Simulation summary

tetragonal CMo2NTi2 in I-4m2 was studied in MACE-MPA-0 (machine-learned potential), where its cell volume per atom equals 13 A^3/atom.
Within RPBE+D3, In2AlN3 in Imm2 is found to have a calculated energy band gap of 0.6 eV.
Within HSE06@PBE, TeZn (-0.5% biaxial strain in the (111) plane) is found to have a calculated energy band gap of 2.2 eV. In experiments on unstrained TeZn (F-43m), the band gap is 2.3 eV (bulk).
Within DFT-PBE, Ti in P6/mmm is found to have a cell volume per atom of 17 A^3/atom. In experiments on Ti (P63/mmc), the volume is 17.66 Å³/atom (diffraction).
Within DFT-PBEsol, rhombohedral CTiZr in R3m is found to have an electron-phonon resistivity at 300 K of 23 μΩ cm.
powellite (CaMoO4) was studied in DFT-PBEsol (remark: doubtful), where its harmonic average of the effective mass of holes over crystal directions equals 2.087 mₑ.
Within DFT-PBEsol, FLi (remark: doubtful) is found to have a harmonic average of the effective mass of holes over crystal directions of 2.294 mₑ.
Within DFT-PBEsol, cubic ordered In0.75Ga0.25P in P-43m is found to have an isotropic aggregate VP of 5.051 km/s, a transverse acoustic velocity vT in polycrystalline form of 2.788 km/s and a θD from the mean sound velocity of 320.8 K.
Within PBEsol+D3, rock salt CaSe (at 4 GPa) is found to have an effective mass of electrons of 0.33 mₑ.
Within DFT-PBEsol, rhombohedral Al2GaN4Sc in R3m is found to have a lowest zone-centre optic mode frequency (negative when imaginary) of 130.9 cm-1, a relative permittivity εr (electronic contribution, averaged over directions) of 7.285, a κl,avg (300 K) of 10.87 W m⁻¹ K⁻¹, a κL perpendicular to c at room temperature of 13.00 W m⁻¹ K⁻¹, an average lattice thermal conductivity of the isotopically pure crystal at room temperature of 10.92 W m⁻¹ K⁻¹ and an isotropically averaged refractive index n(λ → ∞) of 2.699.
Within AM05, w-BN in P63mc (+2.25% shear strain between [11-20] and [0001]) is found to have an effective mass of electrons of 0.41 mₑ.
3C-SiC in F-43m (-2% uniaxial strain along [001]) was studied in GFN1-xTB (tight binding), where its cell volume per atom equals 11 A^3/atom. In the lab, unstrained SiC (F-43m) shows a volume of 10.35 Å³/atom (diffraction).